Computed values

SrPaBr₆ (C2/c)
functional: r²SCAN+rVV10 shifted to the HSE06 gap
refractive index at 589 nm (nearly perpendicular to the ab plane): 1.75
refractive index at 589 nm (at 3° from a): 1.77
refractive index at 589 nm (along b): 1.77

LiWCl6 (P1)
functional: r²SCAN+U+rVV10 shifted to the HSE06 gap
refractive index at 589 nm (at 26° from c): 2.28
refractive index at 589 nm (at 47° from a): 2.35
refractive index at 589 nm (at 42° from b): 2.43

LaAlO₃ (Imma)
functional: r²SCAN shifted to the HSE06 gap
refractive index at 589 nm (along a): 2.06
refractive index at 589 nm (along b): 2.05
refractive index at 589 nm (along c): 2.07
lab value: LaAlO3 (R-3c): refractive index = 2 (at 1240 nm, spectroscopic ellipsometry), refractive index = 2 (single crystal, at 611 nm)

GeS (P4₂/mnm)
functional: r²SCAN shifted to the HSE06 gap
refractive index at 589 nm (across c): 4.98
refractive index at 589 nm (along c): 6.42
lab value: GeS (Pnma): refractive index = 3.267 (at 589 nm), refractive index = 3.5 (single crystal, 298 K, zero-frequency limit, electronic part only)

Sr₂(Se₂O₅)(SeO₃) (P1̄)
functional: r²SCAN shifted to the HSE06 gap
refractive index at 589 nm (at 32° from b): 1.75
refractive index at 589 nm (at 25° from a): 1.78
refractive index at 589 nm (at 47° from c): 1.88

MnAuCl₄ (C2/c)
functional: r²SCAN+U+rVV10 shifted to the HSE06 gap
refractive index at 589 nm (at 42° from a): 1.10
refractive index at 589 nm (along b): 1.00
refractive index at 589 nm (at 47° from c): 2.23

CH6F6N3P (R-3m)
functional: r²SCAN+rVV10 shifted to the HSE06 gap
refractive index at 589 nm (across c): 1.53
refractive index at 589 nm (along c): 1.40

Li₃Mn(PO₄)₂ (C2/c)
functional: r²SCAN+U shifted to the HSE06 gap
refractive index at 589 nm (at 8° from c): 1.69
refractive index at 589 nm (along b): 1.74
refractive index at 589 nm (nearly perpendicular to the bc plane): 1.81

C₁₈H₄₆Cl₂N₂O₂Si₂ (P1̄)
functional: r²SCAN+rVV10 shifted to the HSE06 gap
refractive index at 589 nm (at 24° from b): 1.59
refractive index at 589 nm (at 20° from a): 1.60
refractive index at 589 nm (at 28° from c): 1.61

RaGaSiH (P3m1)
functional: r²SCAN shifted to the HSE06 gap
refractive index at 589 nm (across c): 4.38
refractive index at 589 nm (along c): 3.69

Al2AmSe4 (Cccm)
functional: r²SCAN+rVV10 shifted to the HSE06 gap
refractive index at 589 nm (along a): 2.59
refractive index at 589 nm (along b): 2.55
refractive index at 589 nm (along c): 2.53

YAl₃O₆ (C2/c)
functional: r²SCAN shifted to the HSE06 gap
refractive index at 589 nm (at 16° from a): 1.76
refractive index at 589 nm (along b): 1.77
refractive index at 589 nm (at 30° from c): 1.80

C24H34N2O2Si2 (P-1)
functional: r²SCAN+rVV10 shifted to the HSE06 gap
refractive index at 589 nm (at 34° from a): 1.57
refractive index at 589 nm (at 5° from b): 1.75
refractive index at 589 nm (at 16° from c): 1.78

MoO(HSO₄)(SO₄) (P2₁/c)
functional: r²SCAN+U+rVV10 shifted to the HSE06 gap
refractive index at 589 nm (along c): 1.83
refractive index at 589 nm (along b): 1.86
refractive index at 589 nm (along a): 1.92

MgMn₄O₈ (R3̄m)
functional: r²SCAN+U shifted to the HSE06 gap
refractive index at 589 nm (across c): 2.46
refractive index at 589 nm (along c): 2.18

MnN₄H₈Cl₂ (C2/m)
functional: r²SCAN+rVV10 shifted to the HSE06 gap
refractive index at 589 nm (along b): 1.66
refractive index at 589 nm (nearly perpendicular to the ab plane): 1.68
refractive index at 589 nm (at 9° from a): 1.75